Simulation summary

We ran r2SCAN meta-GGA on BaHf(BO3)2 [#148] and found that its volume is 13.0 Å³ per atom. In the lab, BaHf(BO3)2 (R3c) shows a volume of 13.00 Å³/atom (295 K, diffraction).
We ran DFT (PBE) on HfBeSi [#194] and found that its volume is 14.2 Å³ per atom.
We ran DFT (PBE) on MoAl5 [#182] and found that its volume is 15.5 Å³ per atom. In experiments on it, the volume is 15.43 Å³/atom (diffraction).
We ran r2SCAN+U on NiSnO2(OH)2 [#43] and found that its volume is 8.8 Å³ per atom.
We ran r2SCAN meta-GGA on LiSc2Rh5B2 [#123] and found that its volume is 13.6 Å³ per atom.
When AgSbN2F6 [#2] is calculated with r2SCAN meta-GGA, the volume is 15.9 Å³ per atom.
When K2Be2Ir2O9 [P-3m1] is calculated with r2SCAN meta-GGA, the volume is 12.5 Å³ per atom.
When SnBiAsTe [R-3m] is calculated with r2SCAN+rVV10, the volume is 28.9 Å³ per atom.
When BiTaO3S [Cmcm] is calculated with r2SCAN meta-GGA, the volume is 18.2 Å³ per atom.
We ran r2SCAN+rVV10 on GdCBr [#12] and found that its volume is 22.1 Å³ per atom.
We ran HSE06 hybrid DFT on RbNaO [#129] and found that its volume is 18.0 Å³ per atom.
When LaHf3N4 [#129] (spin-paired calculation) is calculated with r2SCAN meta-GGA, the volume is 14.7 Å³ per atom.